| formula | symmetry | theory | volume per atom [Å^3/atom] | observed |
|---|---|---|---|---|
| orthorhombic FePO₄ | C222₁ | r²SCAN+U | 15.5 | FePO4 (P3121): volume = 13.66 Å³/atom (293 K, diffraction) |
| Pd3Pb2S2 | Imma | PBE | 21.8 | - |